First-principles data

## cubic perovskite PbMoO3 (Pm-3m)
SevenNet-l3i5 (machine-learned potential) results
shear modulus (Hill average): 29.80 GPa
Young's modulus (Hill average): 84.08 GPa
elastic constant C11: 203.1 GPa
elastic constant C12: 134.6 GPa
elastic constant C44: 27.14 GPa
Poisson's ratio (Hill average): 0.411

## trigonal Ge₃N₄ (germanium nitride) (P31c)
PET-OMAD-S (machine-learned potential) results
shear modulus (Hill average): 87.41 GPa
Young's modulus (Hill average): 224.0 GPa
elastic constant C11: 291.6 GPa
elastic constant C12: 115.5 GPa
elastic constant C13: 101.4 GPa
elastic constant C33: 314.6 GPa
expt.: Ge3N4 (γ, spinel, Fd-3m): shear modulus = 141 GPa (nanoindentation)

## L12 Ni3Fe (Pm-3m)
MACE-MPA-0 (machine-learned potential) results
shear modulus (Hill average): 103.2 GPa
Young's modulus (Hill average): 266.4 GPa
elastic constant C11: 307.7 GPa
elastic constant C12: 164.3 GPa
elastic constant C44: 131.7 GPa
Poisson's ratio (Hill average): 0.291
expt.: C11 = 250.8 GPa (rectangular parallelepiped resonance), C12 = 153.8 GPa (rectangular parallelepiped resonance), C44 = 124 GPa (298 K)

## CdZnSSe (R3m), on the lattice of HgZnSSe
PBE results
shear modulus (Hill average): 21.41 GPa
Young's modulus (Hill average): 56.36 GPa
elastic constant C11: 83.90 GPa
elastic constant C12: 36.02 GPa
elastic constant C13: 31.42 GPa